PET-MAD-S 1.6 (machine-learned potential) predicts that potassium silver fluoride (K3AgF4) [#194] (remark: doubtful: the cell and its end members may not have kept one structure) has a mixing energy relative to AgF and KF in the P63/mmc structure of 40.12 meV atom⁻¹.

HSE06 predicts that a (110) slab of zirconium nickel gallium antimonide (Zr2Ni2GaSb) [#122] (thickness t = 4.2 Å) has a computed band gap of 0.25 eV.

rVV10 predicts that neutral V_Mo (site 2 of 2) in TiMo2Se2Te4 [#156] (36-atom host supercell) has a computed energy of the lowest unoccupied state relative to the highest occupied state of 0.000 eV.

LDA+SOC gives a sheet of 2H-CdI2 [P-3m1] (2 layers) a valence band maximum below the vacuum level of 6.06 eV.

r2SCAN+rVV10 gives ordered CdSe0.5Te0.5(110) surface [#26] (thickness t = 11.5 Å) (remark: doubtful: it includes the strain energy of another functional's geometry) a surface energy of 0.37 J/m2.

LDA predicts that neutral Cd_Zn (site 1 of 2) in cadmium mercury zinc sulfide (CdHg3Zn2S6) [#8] (relative to the pure elements, supercell of 36 atoms) has a formation enthalpy of 0.13 eV.

PET-MAD-S 1.6+D3(BJ) (machine-learned potential) gives Cd3Mg2ZnSe5Te [#8] a heat of formation of -0.93 eV per atom.

HSE06 gives ScMnS2 [P4/mmm] (remark: doubtful: it includes the strain energy of another functional's geometry) a mixing energy relative to ScS and MnS in the Fm-3m structure of 17.83 meV atom⁻¹.

HSE06 predicts that indium gallium aluminum antimonide (InGaAl2Sb4) [#111] has a density of states within about 0.4 eV of the Fermi energy of 0.341 states/eV per atom.

r2SCAN predicts that Sc5GeS4(110) surface [#87] (thickness t = 11.7 Å) has a density of states within about 0.2 eV of the Fermi energy of 0.499 states/eV per atom.

HSE06 predicts that LaHf2Ir2 intermetallic [#139] (remark: doubtful: it includes the strain energy of another functional's geometry) has a heat of formation of -0.91 eV per atom.

HSE06 predicts that magnesium lead tin sulfide (MgPbSnS3) [#156] has a computed band gap of 0.49 eV.

r2SCAN predicts that Fe5Pt4Pd intermetallic [#123] has a density of states within about 0.2 eV of the Fermi energy of 0.609 states/eV per atom, a degree of spin polarisation around EF of -57.10 %, a Hill shear modulus of 82.54 GPa, a Young's modulus (Voigt–Reuss–Hill average) of 218.5 GPa, a C11 of 364.1 GPa and a C12 of 85.93 GPa.

LDA gives yttrium bismuth oxide (YBiO4) [#13] a me* of 0.34 m_e.

r2SCAN predicts that Ti_Zr (site 1 of 2) in Zr3Ir2NiZnAl2 [#8] (1 of 9 replaced) has a density of states within about 0.4 eV of the Fermi energy of 0.545 states/eV per atom.

N12 gives Zn_Pt in L12 Pt3Sn [#221] (1 of 24 replaced) a density of states within about 0.4 eV of the Fermi energy of 0.314 states/eV per atom.

PBEsol gives barium scandium hafnium oxide (Ba3ScHf2O9) [#164] a density of states within about 0.4 eV of the Fermi energy of 0.626 states/eV per atom.

HSE06 predicts that Ba2CaSeO6(110) surface [#225] (thickness t = 11.5 Å) has a computed direct band gap of 3.366 eV.

rVV10 predicts that a nanosheet of platinum niobium selenide (PtNb2Se6) [#12] (2L) has a cleavage energy Ecl of 0.48 J/m2.

PBEsol gives a (100)-oriented film of ytterbium gold silicide (YbAu2Si2) (thickness ≈ 11 Å, Ag substituted for the outermost Au) a computed band gap of 0.00 eV.

HSE06 predicts that Rb_Cs in cesium silver chloride (CsAgCl3) [#139] (1 of 6 replaced) has a ΔE_sub of 0.21 eV.

r2SCAN gives a (010) slab of TiTaW2 intermetallic [#44] (thickness t = 9.0 Å) a surface energy of 2.79 J/m2.

MACE-MPA-0 (machine-learned potential) predicts that CoIrPd6Zn8 [I4/mmm] (remark: doubtful: it relaxed to a cell whose proportions differ from the given one's by over 8%) has a Debye temperature (elastic) of 239.3 K.

SG4 predicts that tantalum tungsten sulfide (Ta2WS6) [#12] has a computed band gap of 0.00 eV.

r2SCAN gives a (11-20) slab of NiAl intermetallic [#156] (thickness t = 5.4 Å) an electron work function of 4.38 eV. Measurements on NiAl (Pm-3m) find a work function of 4.8 eV (single crystal, (110) face).

N12 predicts that ordered ZnSe0.125Te0.875 [#156] has a computed largest energy gap near the Fermi level of 0.828 eV and a computed energy of the lowest unoccupied state relative to the highest occupied state of 0.828 eV.

r2SCAN predicts that Ta_Ti in NiAs-type TiS (1 of 18 replaced) has a ΔE_sub of 1.41 eV.

PBEsol+DMFT predicts that isoferroplatinum (FePt3) (remark: not the ground state) has a largest lasting magnetic moment of any d shell in the paramagnetic regime of 2.893 Bohr magnetons and a max. d-shell μ_inst of 3.039 Bohr magnetons.

r2SCAN gives neutral V_Mg (next to 2 Ba, 9 Mg and 1 Zn) in BaMg11Zn intermetallic [#2] (26-atom host supercell) a density of states within about 0.4 eV of the Fermi energy of 0.460 states/eV per atom.

vdW-DF2 predicts that a (11-20)-oriented film of platinum iron oxide (PtFeO2) (thickness ≈ 8 Å, indices referred to the ordered cell, Ni substituted for the outermost Fe) has a density of states within about 0.2 eV of the Fermi energy of 0.825 states/eV per atom, a degree of spin polarisation around EF of -39.01 % and a largest local magnetic moment (spin contribution) of 1.246 Bohr magnetons.

r2SCAN+D3(BJ) predicts that LaHfNO2 [#24] has a computed largest energy gap near the Fermi level of 2.867 eV and a computed energy of the lowest unoccupied state relative to the highest occupied state of 2.867 eV. When LaHfNO2 (Pnma) is measured, the band gap is 3.35 eV.

rVV10 predicts that TaW2S3Se3 [Cm] has a heat of formation of -0.76 eV per atom.